Calculated properties

ordered Sn₀.₂₅Si₀.₇₅ in Fmm2, orthorhombic, +1% uniaxial strain along [001] / PBEsol (remark: without LO-TO splitting) / highest zone-center phonon: 469 cm-1
ordered Si₂.₅Ge₀.₅C₂ in R3m, rhombohedral / SevenNet-l3i5 (machine-learned potential) (remark: doubtful: it includes the strain energy of another functional's geometry) / formation energy: -0.04 eV/atom
zinc-blende tin carbide, +1.6% uniaxial strain along [110], other dimensions held / PET-MAD-S 1.6 (machine-learned potential) / energy relative to the unstrained cell: 3.355 meV/atom / uniaxial stress, positive in tension: 4.105 GPa
Ag₆GaBi in Pmm2, orthorhombic / PBEsol / density of states within about 0.2 eV of the Fermi level: 0.287 states/eV per atom
molybdenum diselenide, nanosheet, -1% biaxial strain in its plane / revPBE / electron affinity: 3.85 eV
VNbSe₄ in Cmmm, orthorhombic / r2SCAN / density of states within about 0.2 eV of the Fermi level: 0.516 states/eV per atom / spin polarisation near the Fermi level: 55.94 % / largest spin moment on one atom: 1.535 μB
ordered GeS₀.₅Se₀.₅, nanosheet, +2% biaxial strain in its plane / HSE06@PBE / ionization potential: 5.46 eV
PbSrZr₂O₆ in I-42m, tetragonal / MACE-MPA-0 (machine-learned potential) / formation energy: -2.99 eV/atom
BiScO3 in Pnma / PBEsol / lattice constant a: 5.842 Å / lattice constant b: 8.000 Å / lattice constant c: 5.537 Å / density: 7.750 g/cm³ / mean distance to the nearest neighbour: 2.140 Å / shortest distance from Sc to its first shell of neighbours: 2.110 Å
ordered In₀.₇₅Al₀.₂₅Bi in P3m1, trigonal / MS2 / theoretical band gap: 0.00 eV
ordered MgS₀.₅Se₀.₅ in P3m1, trigonal, +1% uniaxial strain along [0001] / GW (G₀W₀@PBE) / theoretical smallest direct gap: 4.370 eV
Hf3P2S3 in P-62m, -3% biaxial strain in the (0001) plane / PBEsol / density of states within about 0.2 eV of the Fermi level: 0.178 states/eV per atom
2H-WSSe in P6₃mc, hexagonal / PBE+D3(BJ) (remark: without LO-TO splitting) / highest zone-center phonon: 416 cm-1 [measured: WSSe (Janus 2H-type monolayer, P3m1): highest zone-centre phonon = 423 cm⁻¹ (monolayer, 10 K, Raman)]
AlBP2 in P-6m2 / r2SCAN / density of states within about 0.4 eV of the Fermi level: 0.271 states/eV per atom
CdCl2-type NiCl2 in R-3m, +2% biaxial strain in the (0001) plane / r2SCAN+rVV10 (remark: without LO-TO splitting) / highest zone-center phonon: 269 cm-1
ordered GeS₀.₂₅Se₀.₇₅ in Pm, monoclinic, -1.6% biaxial strain in the (001) plane / HSE06@PBE / theoretical smallest direct gap: 1.291 eV
Ge2GaSbTe5 in Cm / r2SCAN (remark: doubtful: the gap is so narrow that the bands may be inverted) / hole mass (harmonic mean over directions): 0.158 m_e
ordered Mg₀.₅Zn₀.₅O in P3m1, trigonal, P3m1 order with 50% unlike pairs / r2SCAN / energy relative to the P3m1 order with 17% unlike pairs: -3.770 meV/atom
LiNbSO in Pmm2, orthorhombic / r2SCAN+rVV10 / density of states within about 0.4 eV of the Fermi level: 0.316 states/eV per atom
K₄Ag₂AsBi in Amm2, orthorhombic, +3% biaxial strain in the (001) plane / HSE06@PBE / theoretical band gap: 1.51 eV
SiO2 in C2221, -1% biaxial strain in the (001) plane / CHGNet 0.3.0 (machine-learned potential) / volume: 15.7 Å³/atom [measured: unstrained SiO2 (C2221): volume = 15.08 Å³/atom (diffraction)]
Si₄C₃Ge in Amm2, orthorhombic / PBEsol / lattice constant a: 3.159 Å / lattice constant b: 6.680 Å / lattice constant c: 9.478 Å / density: 3.670 g/cm³ / mean distance to the nearest neighbour: 1.953 Å
WMo3S8 in P-6m2 / GFN1-xTB (tight binding) (remark: doubtful: it relaxed to a cell whose proportions differ from the given one's by over 8%) / electron effective mass: 0.90 m_e
ordered WS₁.₅Se₀.₅ in P2/m, monoclinic / LDA (remark: doubtful: it includes the strain energy of another functional's geometry) / energy relative to the Pmm2 order: -2.043 meV/atom